formula & symmetry & system & method & remark & result & experiment \\
\hline
Ga$_4$P$_3$Bi & P$\bar{4}$m2 & - & SevenNet-l3i5 (machine-learned potential) & - & mean atomic volume 23.6 Å3/atom & - \\
3C-SiC & F-43m & +1% biaxial strain in the (001) plane & LDA & - & calculated lowest direct band-gap energy E$_{dir}$ 4.454 eV & unstrained SiC (3C, F-43m): smallest direct gap = 6.0 eV (298 K) \\
ordered W$_{0.75}$Mo$_{0.25}$S$_2$ & Pmm2 & (010) in-plane biaxial strain of -3.6% & PBE+D3(BJ) & - & cell parameter a 3.038 Å; b lattice parameter 12.26 Å; lattice constant c 5.263 Å; D$_{calc}$ 7.655 g cm⁻³; avg. NN distance r$_{NN}$ 2.384 Å; shortest Mo–neighbor distance in the first coordination shell 2.380 Å & - \\
SnHfO$_4$ & Cmmm & - & rSCAN & - & mean atomic volume 12.3 Å3/atom & - \\
Ta$_2$W$_3$CN$_4$ & P3m1 & - & PET-OMat-S (machine-learned potential) & - & mean atomic volume 10.7 Å3/atom & - \\
thiospinel ZnCo$_2$S$_4$ & - & (110) in-plane biaxial strain of +1.2% & PBEsol & - & m$_h$* (harmonic average over directions) 1.797 m₀; strain energy per atom 2.801 meV/atom; average in-plane stress (tensile positive) 2.578 GPa & - \\
Ge$_2$Bi$_2$Te$_5$ & Cm & - & PBE & - & cell parameter a 13.86 Å; b lattice parameter 6.211 Å; lattice constant c 9.784 Å; D$_{calc}$ 6.552 g cm⁻³; avg. NN distance r$_{NN}$ 2.878 Å; conventional unit-cell parameter β 133.7 degrees & Ge2Bi2Te5 (trigonal, P-3m1): density = 7.244 g/cm³ (calculated from lattice parameters) \\
SiCO$_4$ & Cc & - & RPBE & - & mean atomic volume 10.8 Å3/atom & - \\
Ag$_2$CdGeSe$_4$ & Aem2 & - & PET-OMat-S (machine-learned potential) & - & Hill shear modulus 13.63 GPa; Young's modulus E in the Hill approximation 37.15 GPa; maximum zone-centre vibrational frequency of the computational cell 254.2 cm^-1; energy relative to the I$\bar{4}$ ordering 4.661 meV/atom & - \\
ordered CoW$_{0.5}$Mo$_{0.5}$O$_4$ & P2 & ε_[100] = -3.6%, uniaxial & PBE & - & mean atomic volume 10.8 Å3/atom & - \\
InGaO$_3$ & R3c & (11$\bar{2}$0) in-plane biaxial strain of -0.8% & PBEsol & - & mean atomic volume 11.0 Å3/atom & unstrained InGaO3 (P63/mmc): volume = 11.42 Å³/atom (diffraction) \\
rock-salt MgS & Fm$\bar{3}$m & - & r2SCAN & - & bulk modulus 81 GPa & bulk modulus = 78.9 GPa \\
ordered In$_{0.4}$Ga$_{0.2}$Al$_{0.4}$P & R3m & (10$\bar{1}$0) in-plane biaxial strain of -0.5% & PBEsol & - & calculated lowest direct band-gap energy E$_{dir}$ 1.050 eV & - \\
In2Al8P5Sb5 & Cm & +3% uniaxial strain along [010] & mBJ & - & average electron effective mass 0.50 m₀ & - \\
ordered InP$_{0.5}$As$_{0.5}$ & Pm & - & PET-OMat-S (machine-learned potential) & - & formation energy from the elements -0.23 eV atom⁻¹ & - \\
tetragonal GeO$_2$ & - & uniaxial strain ∥ [110]: +1.5%, transverse dimensions constant & HSE06+D3(BJ) & - & calculated lowest direct band-gap energy E$_{dir}$ 2.912 eV & unstrained GeO2 (rutile, P42/mnm): band gap = 4.68 eV (10 K, optical absorption) \\
IrNi$_3$Ge$_2$Si$_2$ & Pm & +3% (001) biaxial strain, out-of-plane dimension fixed & PBE & - & avg. NN distance r$_{NN}$ 2.379 Å; shortest Si–neighbor distance in the first coordination shell 2.334 Å; maximum distance from Si to its first-shell neighbors 2.866 Å & - \\
Zr$_3$GeO$_8$ & Amm2 & - & LDA & - & m$_h$* (harmonic average over directions) 1.476 m₀ & - \\
CsPbBr2I & Amm2 & -1.5% uniaxial strain along [100] & PBEsol & - & m$_h$* (harmonic average over directions) 0.185 m₀; strain energy per atom 1.121 meV/atom; uniaxial tensile stress (negative in compression) -0.532 GPa & - \\
PbSnO$_2$ & P4mm & - & rVV10 & - & formation energy from the elements -1.35 eV atom⁻¹ & - \\
rock-salt TiN & Fm-3m & - & r2SCAN & - & C44 176.4 GPa & C44 = 163 GPa (cubic) \\
GeGa2Sb2Te7 & P-3m1 & - & PBE & doubtful & DOS near E$_F$ (about ±0.4 eV) 0.289 states/eV per atom & - \\
GaAg & Pm$\bar{3}$m & - & PET-OMat-S (machine-learned potential) & - & mean atomic volume 17.8 Å3/atom & volume = 15.94 Å³/atom (diffraction) \\
ReSTe & P-3m1 & - & PBE+D3(BJ) & - & bulk modulus 55 GPa & - \\
rutile (TiO$_2$) & - & (001) in-plane biaxial strain of +0.75% & r2SCAN & - & mean atomic volume 10.5 Å3/atom & unstrained TiO2 (P42/mnm): volume = 10.39 Å³/atom (diffraction) \\
WN & P6$_3$mc & lattice parameters set to NbN values & r2SCAN & - & avg. NN distance r$_{NN}$ 1.976 Å; W-site bond length averaged over the 4 nearest neighbours 2.071 Å & - \\
2H-WSe$_2$ & - & - & GW (G0W0 from LDA) & - & calculated E$_{gap}$ 1.33 eV & band gap = 1.2 eV (indirect) \\
ordered Sn$_{0.25}$Si$_{0.75}$ & P2$_1$/m & lattice parameters set to GeSi$_3$ values & r2SCAN & doubtful & DOS near E$_F$ (about ±0.2 eV) 0.135 states/eV per atom & - \\
Mn$_3$Ni$_3$AsP$_2$ & P$\bar{6}$ & (0001) in-plane biaxial strain of -1.2% & PBEsol & - & mean atomic volume 11.3 Å3/atom & - \\
MgO & - & ε_[111] = +3%, uniaxial & LDA & - & mean atomic volume 9.2 Å3/atom & unstrained MgO (Fm-3m): volume = 9.34 Å³/atom (diffraction) \\
Al4SbAs3 & P-43m & -1.5% uniaxial strain along [001] & PBEsol+D3(BJ) & - & average electron effective mass 0.17 m₀ & - \\
rock-salt HfN & - & - & PBEsol & - & DOS near E$_F$ (about ±0.2 eV) 0.299 states/eV per atom; mean Fermi velocity ⟨v$_F$⟩ 11.08 10⁵ m/s; Hill shear modulus 168.8 GPa; Young's modulus E in the Hill approximation 425.2 GPa; C11 652.7 GPa; C12 115.1 GPa & shear modulus = 202 GPa (cubic), Young's modulus = 530 GPa (fcc), C11 = 679 GPa (rock salt), C12 = 119 GPa (295 K, neutron scattering) \\